DFT results

LiNbRhGa in F-43m was studied in PBEsol, where its bulk modulus equals 168 GPa.
Within r²SCAN, RbSrSb in P4/nmm is found to have an electron effective mass of 0.25 electron masses.
Cd6BeS7 in R3m was studied in HSE06, where its calculated smallest direct gap equals 2.306 eV.
Within r²SCAN+SOC, Ca2InGaN2 in P4mm (at 3 GPa) is found to have a volume of 16.4 Å³ per atom.
Within LDA, TlInSeCl6 in I-4 is found to have a volume of 24.0 Å³ per atom.
Within PET-MAD-S 1.6 (machine-learned potential), PbCdSn2Se4 in C2/m (remark: without LO-TO splitting) is found to have a highest zone-center phonon of 151 cm⁻¹.
BaCoAsO6 in P312 (on the lattice of BaRhAsO6) was studied in HISS, where its largest spin moment on one atom equals 2.025 μB.
Ca2Zn2GeSn in P-6m2 was studied in PBEsol, where its density equals 5.004 g/cm³, its mean distance to the nearest neighbour equals 2.767 Å, its lattice constant a equals 4.431 Å, its lattice constant c equals 7.851 Å and its mean distance from the Ca site to its 12 nearest neighbours equals 3.225 Å.
W3Ir in Pm-3n (same cell size and shape as Cr3Ir) was studied in PBEsol, where its density of states within about 0.2 eV of the Fermi level equals 0.695 states/eV per atom.
Within PET-OMat-S (machine-learned potential), CuAgHgSnSe2Te2 in C2 is found to have a lowest optical phonon at the zone centre (negative if imaginary) of 25.89 cm⁻¹.
Within r²SCAN+D4, KRbAsOF5 in Imm2 is found to have an electron effective mass of 0.80 electron masses.
KS8 in I-4m2 was studied in r²SCAN, where its formation energy equals -0.17 eV per atom.
Li3Tl in Fm-3m (at 3 GPa) was studied in r²SCAN (remark: without LO-TO splitting), where its highest zone-center phonon equals 386 cm⁻¹.
Within MS1, Ca2SnGeTe4 in P2/m is found to have a formation energy of -0.86 eV per atom.
La2Sn2Te in R-3m was studied in PET-OMat-S (machine-learned potential), where its lowest optical phonon at the zone centre (negative if imaginary) equals 70.04 cm⁻¹.
Within PBEsol, MgHfN2 in I4_1/amd is found to have a volume of 11.0 Å³ per atom.
Experimentally, KSnAs (P63mc) has a volume of 31.13 Å³/atom (diffraction). KSnAs in R3m was studied in LDA, where its volume equals 29.6 Å³ per atom.
YAuSe2 in R-3m was studied in PBEsol, where its hole mass (harmonic mean over directions) equals 0.387 m_e, its shear modulus (Hill average) equals 7.13 GPa, its Young's modulus (Hill average) equals 20.43 GPa, its elastic constant C11 equals 53.25 GPa and its elastic constant C12 equals 28.68 GPa.
CrCuSi2Te6 in R3 was studied in r²SCAN+D3(BJ), where its magnetic moment equals 0.20 μB per atom.
SnMoS4 in Cm was studied in r²SCAN+rVV10 (remark: without LO-TO splitting), where its highest zone-center phonon equals 385 cm⁻¹.
Within r²SCAN, GaAl3BP5 in R3m ((0001) biaxial strain, ε = +2%) (remark: without LO-TO splitting) is found to have a highest zone-center phonon of 725 cm⁻¹.
Within r²SCAN, NaInSnF6 in P312 ((0001) biaxial strain, ε = +1%) (remark: without LO-TO splitting) is found to have a highest zone-center phonon of 543 cm⁻¹.
Within vdW-DF3-opt1, ScLa2Ga3 in P4/mmm is found to have a density of states within about 0.2 eV of the Fermi level of 0.601 states/eV per atom.
YSc2InN4 in Pmmm (+1.5% biaxial strain in the (010) plane) was studied in r²SCAN, where its volume equals 12.9 Å³ per atom.